DFT results

Ni3Fe (Pmmn) / GGA-PBE / longest Ni–X distance (X = first-shell neighbor): 2.532 angstrom
trigonal LiCuClBr (P3m1) / r²SCAN / volume: 21.5 A^3/atom
tetragonal SrHfN$_{2}$ (P4/nmm), under an applied pressure of 20 GPa / r²SCAN / a-axis lattice constant: 3.872 angstrom / lattice parameter c: 7.805 angstrom / calculated density: 8.346 g/cm^3 / average nearest-neighbor distance ⟨d$_{NN}$⟩: 2.083 angstrom / ⟨d⟩ from the Hf site to its 5 NNs: 2.050 angstrom
AgCuAl (P3m1), +2.25% shear strain between [1-100] and [11-20] / LDA / mean carrier speed at the Fermi energy: 9.372 10⁵ m/s
monoclinic TaNb$_{3}$Sb$_{4}$ (Cm) / GGA-PBE / formation energy from the elements: -0.11 eV/atom
monoclinic ScGa$_{2}$In$_{3}$N$_{6}$ (Cm) / LDA / calculated band gap: 0.95 eV
orthorhombic Dy$_{3}$Fe$_{2}$Si$_{3}$ (Cmcm) / GGA-PBE / volume: 18.2 A^3/atom
monoclinic MnFeNi$_{2}$ (C2/m), uniaxial strain ε = +2% along [100] / MEAM (force field) (remark: not the ground state) / volume: 11.7 A^3/atom
MnPS$_{3}$, two-dimensional crystal / HSE (remark: not the ground state) / maximum site-projected spin moment: 4.493 μB
orthorhombic Mg$_{14}$SiBi (Amm2) / GGA-PBE / density of states within about 0.4 eV of the Fermi energy: 0.422 states/eV per atom
phenacite-type Ge$_{3}$N$_{4}$ / PET-MAD-S 1.6 (machine-learned potential) / frequency of the lowest Γ-point optical mode (negative values denote imaginary frequencies): 105.9 cm⁻¹
wurtzite CuI (P6$_{3}$mc), uniaxial strain ε = +1% along [0001] / AM05 / energy relative to the unstrained structure: 0.400 meV atom⁻¹
YPdZnAl (F-43m), on the lattice of ScPdZnAl / MACE-MPA-0 (machine-learned potential) / frequency of the lowest Γ-point optical mode (negative values denote imaginary frequencies): 115.5 cm⁻¹
argutite (GeO$_{2}$), -0.5% equibiaxial strain in (001) / GGA-PBEsol / static dielectric constant: 13.6 [lab value: unstrained GeO2 (P42/mnm): static permittivity = 14.5 (single crystal, in the basal plane, infrared reflectance)]
rhombohedral CrTaC$_{2}$ (R$\bar{3}$m), without spin polarization / r²SCAN (remark: doubtful) / density of states within about 0.4 eV of the Fermi energy: 0.727 states/eV per atom
tetragonal BaPbTi$_{2}$O$_{6}$ (I4mm) / GGA-PBEsol (remark: doubtful) / electron effective mass: 0.67 m0